In the lab, unstrained Ti2AlN (P63/mmc) shows a resistivity of 25 μΩ cm (ceramic).
Q: What does DFT-PBEsol give for Ti2AlN in P63/mmc (-2% biaxial strain in the (0001) plane) (remark: doubtful)?
A: The ρ(300 K) is 16 micro-ohm cm.

Q: What does PBEsol+D3 give for GeN<sub>2</sub>Zn in R-3m (-2.4% equibiaxial strain in (0001))?
A: The energy relative to the unstrained structure is 20.79 meV/atom and the mean in-plane stress (negative in compression) is -14.93 GPa.

Task: estimate the DFT-PBEsol result for CHf<sub>2</sub>N<sub>2</sub>Nb in P3m1 (constrained to the Hf<sub>2</sub>ZrCN<sub>2</sub> lattice).
Answer: mean nearest-neighbor separation 2.248 Å and average distance from the Nb site to its 6 nearest neighbors 2.283 Å

Q: What does PET-OMAD-S (machine-learned potential) give for L12 AgPt3 in Pm-3m?
A: The v<sub>t</sub> (polycrystal) is 1.854 km/s and the Debye temperature from elastic wave velocities is 250.8 K.

Task: estimate the DFT (LDA) result for Cl<sub>2</sub>V in Fm-3m.
Answer: magnetic moment 1.0 μB per atom

Task: estimate the PBEsol0 result for InN<sub>3</sub>ScY in P3m1.
Answer: calculated bandgap energy 2.9 eV

As measured, ZnS (F-43m) has an electron mass of 0.2 m_e (infrared cyclotron resonance in pulsed fields).
Task: estimate the DFT-PBEsol result for zinc-blende ZnS in F-43m.
Answer: CBM effective mass 0.17 m_0

Task: estimate the DFT-PBEsol result for rhombohedral Al<sub>4</sub>C<sub>3</sub> (P = 2 GPa).
Answer: lowest ω<sub>opt</sub>(Γ) (< 0 if imaginary) 167.5 cm-1, isotropic average of the lattice thermal conductivity tensor at 300 K 27.80 W m⁻¹ K⁻¹, κ<sub>L</sub> (⊥ c, 300 K) 28.85 W m⁻¹ K⁻¹, lattice thermal conductivity parallel to c (300 K) 25.72 W m⁻¹ K⁻¹ and isotropic average of the lattice thermal conductivity tensor at 300 K in the absence of isotopic disorder 27.85 W m⁻¹ K⁻¹

When unstrained Ga (Cmce) is measured, the volume is 19.47 Å³/atom (diffraction).
Q: What does DFT-PBE give for Ga in Cmce (under uniaxial strain of -1% in the [100] direction)?
A: The average volume per atom is 21 Å3/atom.

Q: What does DFT (r2SCAN) give for SnGe in P-3m1?
A: The mass density is 5.476 g/cm3, the mean nearest-neighbor separation is 2.626 Å, the unit-cell parameter a is 4.312 Å, the c-axis lattice parameter is 7.208 Å and the average distance from the Sn site to its 4 nearest neighbors is 2.726 Å.

Q: What does DFT (LDA) give for NiAgRu2 in P4/mmm?
A: The density of states N(E) averaged over approximately E<sub>F</sub> ± 0.2 eV is 1.245 states/eV per atom and the Fermi velocity averaged over the Fermi surface is 3.271 10⁵ m/s.

Task: estimate the hybrid DFT (HSE06) result for Mg8Pb3Ge in Pm-3m.
Answer: calculated bandgap energy 0.2 eV